DFT results

When Zr2Ir2Zn in Immm is calculated with r²SCAN, the calculated band-gap energy is 0.00 eV.
We ran r²SCAN+rVV10 on Ce4RuAt5 in C2/m and found that its DOS effective mass md* of the conduction band is 5.0 m0, its conduction-band effective DOS at 300 K is 2.8e+20 per cm³, its energy offset of the next same-spin conduction band is 0.01 eV, its hole effective mass mh* is 2.0 m0, its density-of-states mass md* for holes is 2.1 m0 and its valence band effective density of states Nv at 300 K is 7.4e+19 per cm³.
We ran r²SCAN+U on Fe2Mg3O5 in P-1, triclinic and found that its atomic volume is 9.7 A^3/atom.
When Pd4Ba3Ge2 in C2/m, monoclinic is calculated with r²SCAN, the lightness in the CIE L*a*b* color space is 74, the a* value is -3, the CIELAB b* is 8 and the C* is 9.
We ran r²SCAN on InPd6V in P4/mmm, tetragonal and found that its normalized volume derivative of the magnetic moment, (V/M)(dM/dV) is 1.82 and its bulk modulus is 171 GPa.
When Ga3Rh2Mg2 in C2/m, monoclinic is calculated with r²SCAN, the first-neighbor distance r(Rh–Ga) is 2.45 Å and the first-neighbor distance r(Mg–Rh) is 2.71 Å.
When MnCuAl2 in P4/mmm is calculated with r²SCAN, the Cu NQCC (absolute value) is 16.8 MHz, the position of the highest-frequency peak in the copper NQR spectrum is 8.40 MHz, the electric field gradient Vzz at Al is 1.30 ×10²¹ V/m², the η of the EFG at Al is 0.42, the Al NQCC (absolute value) is 4.61 MHz and the position of the highest-frequency peak in the aluminum NQR spectrum is 1.34 MHz.
When ZnCoY2 in P4/mmm, tetragonal is calculated with r²SCAN, the number of electrons in occupied 4d states per Y atom is 2.4, the EF-referenced center of mass of the occupied Y 4d partial DOS is -1.69 eV, the number of electrons in occupied 3d states per Co atom is 7.8, the EF-referenced center of mass of the occupied Co 3d partial DOS is -1.86 eV, the number of electrons in occupied 3d states per Zn atom is 9.9 and the EF-referenced center of mass of the occupied Zn 3d partial DOS is -7.13 eV.
We ran r²SCAN+rVV10 on PaTl2CsI8 in P2/m, monoclinic and found that its average Bader charge of Cs is 0.84 e, its average Bader charge of Tl is 0.58 e, its average Bader charge of Pa is 2.13 e and its average Bader charge of I is -0.52 e.
We ran r²SCAN on ZnBaRbF6 in Imma, orthorhombic and found that its electron effective mass along [001] is 16 m0 and its effective mass of electrons along the crystallographic b axis is 35 m0.
When V2Tl3KCl9 in C2/m, monoclinic is calculated with r²SCAN+U+rVV10, the V-projected spin moment magnitude from a calculation with spin-orbit coupling is 2.08 μ_B.
When Bi2La2Ca in P4/mbm, tetragonal is calculated with r²SCAN+rVV10, the volume-normalised absorption cross-section of a small spherical particle in water over 400–700 nm is 12 μm²/μm³ and the volume-normalised absorption cross-section of a small spherical particle in water over 700–1350 nm is 5.6 μm²/μm³.
We ran r²SCAN on Ni4Co4Mn in I4/mmm, tetragonal and found that its Js is 1.61 T and its spin polarization ratio at the Fermi level is -67 %.
When AlNi14Co in Amm2, orthorhombic is calculated with r²SCAN, the formation energy is -0.07 eV atom⁻¹.
When Sr4AgZn3 in Pmm2 is calculated with r²SCAN, the shear modulus is 10.0 GPa, the tensile modulus is 26.6 GPa, the ν is 0.34, the mass density is 4.31 g/cm3, the bulk modulus is 26.5 GPa and the Ranganathan–Ostoja-Starzewski anisotropy index is 0.65.
We ran r²SCAN on ZnGdGe in P63/mmc, hexagonal and found that its number of electrons in occupied 4s states per Ge atom is 1.4, its EF-referenced center of mass of the occupied Ge 4s partial DOS is -9.01 eV, its number of electrons in occupied 4p states per Ge atom is 3.5 and its EF-referenced center of mass of the occupied Ge 4p partial DOS is -2.73 eV.
When SrAgSi3 in I4mm is calculated with r²SCAN, the interband imaginary permittivity ε″ at 3 eV is 17 and the interband imaginary permittivity ε″ at 5 eV is 7.0.
When Ga2NiO4 in Cm, monoclinic is calculated with r²SCAN+U, the me* is 0.29 m0.
We ran r²SCAN+rVV10 shifted to the HSE06 gap on Sn2Se3S in R-3m, rhombohedral and found that its refractive index at 589 nm (E ⊥ c) is 3.22 and its c-axis refractive index at 589 nm is 3.03.
We ran r²SCAN+U on U4Ra3O12 in C2/m, monoclinic and found that its average atomic basin volume of radium from Bader analysis is 26.8 Å³, its average atomic basin volume of uranium from Bader analysis is 16.4 Å³ and its average atomic basin volume of oxygen from Bader analysis is 15.8 Å³.
When BiCeTl2Se4 in P2/m, monoclinic is calculated with r²SCAN+rVV10, the separation of the two highest valence bands in the VBM spin channel is 0.64 eV and the separation of the valence-band edges of the two spin channels is 0.63 eV.
When Ba2GeTeSe5 in Cmc21, orthorhombic is calculated with HSE06, the calculated band gap with SOC is 0.00 eV.
When Y2O3 in P21/m is calculated with r²SCAN, the formation energy is -3.83 eV atom⁻¹. Experiment gives Y2O3 (cubic, Ia-3) a formation enthalpy of -1905 kJ/mol (thermochemical tables).
We ran r²SCAN+rVV10 on Sc3YCa3Te8 in R-3m, rhombohedral and found that its atomic volume is 29.8 A^3/atom.